Simulation summary

| crystal | symmetry | method | result | experiment |
|---|---|---|---|---|
| NaCl-type barium monoxide | - | GGA-PBEsol | Hill shear modulus 37.60 GPa; aggregate Young's modulus Y (VRH) 97.16 GPa; elastic stiffness c11 135.2 GPa; elastic stiffness c12 49.16 GPa; elastic stiffness c44 34.36 GPa; Poisson's ratio (Hill) 0.292 | shear modulus 36 GPa (298 K), C11 122 GPa (cubic, single crystal, 298 K), C12 48.1 GPa (single crystal, 293 K, ultrasonic), C44 34 GPa (single crystal, single-crystal ultrasonics), Poisson's ratio 0.297 (isotropic average of measured elastic constants) |
| BeZnS2 | Pmn21, no. 31 | PET-OMat-S (machine-learned potential) | Hill shear modulus 46.02 GPa; aggregate Young's modulus Y (VRH) 115.5 GPa; Poisson's ratio (Hill) 0.255; polycrystalline P-wave velocity 6.457 km s⁻¹; isotropic aggregate VS 3.704 km s⁻¹; θD from the mean sound velocity 475.1 K | - |